First-principles data

We ran DFT (PBEsol) on rhombohedral KLa₅Ti₅O₁₈ in R3, #146 and found that its density is 6.03 g/cm³. When LaMgZnNbN4 in Cc is calculated with r2SCAN with independent particles and HSE06's gap, where absorption reaches 1 per μm (remark: by direct transitions alone, 0.77 eV above the indirect gap), the photon energy at which absorption reaches 1 per μm is 3.24 eV. As measured, Sb2Se3 (Pnma) has a smallest direct gap of 1.17 eV (orthorhombic, 298 K). When orthorhombic Sb2Se3 in Pnma is calculated with rev-vdW-DF2, the computed least direct gap is 0.79 eV. We ran r2SCAN meta-GGA on a rhombohedral Ba₃Bi₃TaO₁₂(123̄2) slab in R3̄m, #166 and found that its surface energy is 0.71 J/m2. When LaCuO3 in R-3c is calculated with r2SCAN+U, the shear modulus is 70 GPa and the Young's modulus is 186 GPa. We ran isotropic Eliashberg theory in PBEsol on rhombohedral Th₂CN in R3̄m, #166 and found that its superconducting temperature by isotropic Eliashberg theory is 2.0 K. When a tetragonal Cs₄BaP(001) slab in P4/nmm, #129 is calculated with r2SCAN meta-GGA, the surface energy is 0.06 J/m2. We ran r2SCAN0, of the electrons alone, at long wavelengths on triclinic Ca₉Hg₁₁O₂₀ in P1̄, #2 and found that its refractive index is 1.714 and its birefringence is 0.067. Experimentally, SnS2 (P-3m1) has a thermal conductivity of 3.45 W/(m K) (nanostructure, 16 nm, in the basal plane, 295 K, microfabricated thermoelectric measurement platform). We ran Boltzmann equation in the hybrid HSE06 on SnS2 in Fd-3m (temperature: 300) and found that its mean lattice thermal conductivity in HSE06 at 300 K is 6.4 W/(m K), its lattice thermal conductivity in its worst direction at 300 K by the Boltzmann equation in HSE06 is 6.41 W/(m K), its ratio of the best direction's lattice thermal conductivity to the worst's at 300 K by the Boltzmann equation in HSE06 is 1.00, its mean width of the phonons, as a share of their frequency, at 300 K by the Boltzmann equation in HSE06 is 2.10 % and its share of the lattice thermal conductivity that is tunnelling between modes at 300 K by the Boltzmann equation in HSE06 is 5.02 %. Experiment gives PdBi2 (I4/mmm) a volume of 24.46 Å³/atom (diffraction). We ran r2SCAN+rVV10 on tetragonal PdBi₂ in I4/mcm, #140 and found that its volume is 24.1 Å³/atom. When tetragonal La₂Cu₂O₅ in P4₂/m, #84 (temperature: 300) is calculated with Boltzmann equation in PET-OMat, on a structure that the potential relaxed and DFT didn't, the mean width of the phonons, as a share of their frequency, at 300 K by the Boltzmann equation in a learned potential is 2.41 %, the share of the lattice thermal conductivity that is tunnelling between modes at 300 K by the Boltzmann equation in a learned potential is 9.80 %, the share of the heat-carrying phonons' scattering that is by four-phonon collisions at 300 K by the Boltzmann equation in a learned potential is 5.4 % and the free path beyond which half of the heat is carried at 300 K by the Boltzmann equation in a learned potential is 29.7 nm. When tetragonal LiAgPbSiS₄ in I4̄, #82 is calculated with HSE06+D3, the computed band gap is 2.23 eV. When the (001) surface of Sr2Al in C2/m is calculated with r2SCAN meta-GGA, the surface energy is 0.33 J/m2. We ran r2SCAN with the gap of HSE06, with independent particles on Ca3Al6N8 in Pbam and found that its film's extinction coefficient k at 193 nm is 0.88 and its film's refractive index n at 193 nm is 2.62. We ran HSE06+D3 on monoclinic CuIn₂Se₃Cl in Cm, #8 and found that its computed least direct gap is 1.30 eV, its computed band gap with spin-orbit coupling is 1.26 eV, its density is 5.16 g/cm³ and its energy above competing phases is 52 meV/atom. When Sr6Bi3O in Cmc21 is calculated with r2SCAN+rVV10, the shear modulus is 11 GPa and the Young's modulus is 29 GPa. We ran AMSET without the carriers' screening of phonons (r2SCAN's bands fitted to HSE06's, with spin-orbit coupling) on tetragonal Zn₂AuInTe₄ in I4̄, #82 and found that its mobility of holes at 600 K by AMSET is 51 cm²/(V s), its peak power factor with holes at 600 K by AMSET is 17.0 μW/(cm K²), its Seebeck coefficient with 10¹⁹ holes per cm³ at 600 K by AMSET is 349 μV/K, its peak figure of merit with holes at 600 K for an assumed lattice is 0.67, its mobility of holes at 600 K by AMSET along the second-best axis is 49 cm²/(V s) and its rate at which polar phonons scatter holes in the pure crystal at 600 K is 66.8 per ps. When monoclinic Rb₂CuAl₃Te₆ in C2/c, #15 is calculated with r2SCANh, the computed least direct gap is 2.75 eV, the density is 4.36 g/cm³ and the energy above competing phases is -1 meV/atom. We ran HSE06 hybrid DFT on monoclinic CsSr₂I₅ in P2₁/c, #14 and found that its energy of formation is -1.85 eV/atom. When VMo3O11F in P1 is calculated with r2SCAN+U, the shear modulus is 33 GPa and the Young's modulus is 76 GPa. We ran HSE06+D3 on orthorhombic Be₃I₄Br₂ in Pna2₁, #33 and found that its computed least direct gap is 5.22 eV, its density is 4.21 g/cm³ and its energy above competing phases is 20 meV/atom. When the (11-22) surface of Li2Te in P63/mmc is calculated with r2SCAN+D4, the surface energy is 0.23 J/m2. We ran r2SCAN+U, with HSE06's ε∞ on Cu2MnTi2O8 in C2/m and found that its static permittivity is 21.6. When orthorhombic Cs₂SnCl₄ in Fmm2, #42 is calculated with HSE06 hybrid DFT, the computed least direct gap is 2.51 eV. We ran DD-RSH-CAM with spin-orbit coupling on SrHfV2WO11 in Cc and found that its computed band gap is 5.76 eV. We ran HSE06 with spin-orbit coupling where it matters, over all directions on BeGaNS in P3m1 and found that its mean electron mass is 0.39 m_e. We ran r2SCAN+U on monoclinic Bi₂MnO₄ in P2₁/c, #14 and found that its volume is 16.3 Å³/atom. When Sr2YN2 in P-3m1 is calculated with r2SCAN meta-GGA, the energy of formation is -1.13 eV/atom. When Mg2SeS in P-4m2 is calculated with r2SCAN+rVV10, the shear modulus is 19 GPa and the Young's modulus is 51 GPa. We ran Meep, on r2SCAN on orthorhombic WFe₂B₃ in Cmcm, #63 and found that its contrast of the mask's dense lines is 96.9 % and its mask's difference in best focus between two pitches is 5.1 nm. When tetragonal ZnAl₂GeAs₄ in I4̄2m, #121 is calculated with r2SCAN meta-GGA, the shear modulus is 44 GPa and the Young's modulus is 110 GPa. When Ta2Nb8O7 in P4/mmm is calculated with Meep, on r2SCAN, the contrast of the mask's dense lines is 93.8 % and the mask's difference in best focus between two pitches is 8.4 nm.